With GGA-PBEsol, we obtain for Fe (iron) (Fm3̄m) (uniaxial [111] strain of +1%) a volume of 10 Å³ per atom. Measurements on unstrained Fe (Fm-3m) find a volume of 11.58 Å³/atom (diffraction). With r²SCAN, we obtain for Ga₄SeTe₅ (Imm2) a volume of 26 Å³ per atom. With SCAN, we obtain for Ca₂Ru₂O₇ (Fd3̄m) (remark: doubtful: it includes the strain energy of another functional's geometry) an energy of formation of -2.0 eV per atom. Calculations on MnFe₈Ni₃ (Pmmm) (2.5 GPa) with r²SCAN yield a net moment of 2.3 μB per atom. With HSE, we obtain for Ba2AlNbO6 (Fm-3m) (-1% biaxial strain in the (111) plane) a theoretical band gap of 4.6 eV. Calculations on WNbO₄ (I4₁md) with r²SCAN yield an energy of formation of -2.4 eV per atom. Calculations on Pu3Al (P4mm) (+2.4% biaxial strain in the (001) plane) with GGA-PBEsol yield a net moment of 0.0 μB per atom. With DD-r2SCANH, we obtain for C₃HClO₃ (P2₁/c) a theoretical smallest direct gap of 8.143 eV.